DFT results

[r2SCAN+D4] tetragonal KO4Cl in P42/nmc (remark: doubtful: it includes the strain energy of another functional's geometry): formation energy = -0.76 eV/atom; vs measured: KO4Cl (Pnma): formation enthalpy -433.46 kJ/mol (298 K)
[r²SCAN] tetragonal Ba3Sr5Ti8O24 in P4/mmm, +3% biaxial strain in the (110) plane: cell parameter a = 7.959 angstrom, unit-cell parameter c = 8.127 angstrom, ρ_calc = 5.221 g/cc, mean nearest-neighbour distance = 2.100 angstrom, shortest Sr–neighbor distance in the first coordination shell = 2.722 angstrom, longest Sr–neighbour distance in the first coordination sphere = 2.916 angstrom
[r2SCAN+SOC] tetragonal MoCu2Al in P4/mmm: D(E) averaged from about 0.2 eV below to about 0.2 eV above EF = 0.266 states/eV per atom
[r²SCAN] La2Sc2HfZrPt4 in C222: cell parameter a = 6.476 angstrom, b-axis lattice constant = 10.98 angstrom, unit-cell parameter c = 6.478 angstrom, ρ_calc = 10.23 g/cc, mean nearest-neighbour distance = 2.837 angstrom, shortest Pt–neighbor distance in the first coordination shell = 2.661 angstrom
[rVV10] orthorhombic TaWCo3Al3 in Pmm2: net spin moment = 0.24 Bohr magnetons per atom
[r2SCAN+SOC] tetragonal Sc2AsSb in P4/mmm (remark: doubtful: it includes the strain energy of another functional's geometry): E − E(P63/mmc) = 59.33 meV atom⁻¹
[GGA-PBEsol] PbGe4O9 in C2, +3.6% uniaxial strain along [100]: mean atomic volume = 13.0 Å3/atom; vs measured: unstrained PbGe4O9 (C2): volume 12.59 Å³/atom (diffraction)
[HISS] R-phase NiTi in P-3, +2.25% shear strain between [0001] and [1-100]: calculated energy gap = 0.00 eV; vs measured: unstrained NiTi (austenite, Pm-3m): band gap 0 eV (metallic, no gap)
[WC] tetragonal Ta4Nb5 in I4/mmm: D(E) averaged from about 0.2 eV below to about 0.2 eV above EF = 1.415 states/eV per atom
[GGA-PBEsol] monoclinic Ag4Au5Zn in P2/m: lowest zone-center optical phonon frequency (negative if imaginary) = 41.83 1/cm
[r²SCAN] Zr3GeO8 in I-42m, at 4.5 GPa: conduction-band effective mass = 1.26 m_0
[TASK] trigonal Sb4TeSe3Cl4 in P3m1, -0.8% biaxial strain in the (0001) plane: conduction-band effective mass = 0.31 m_0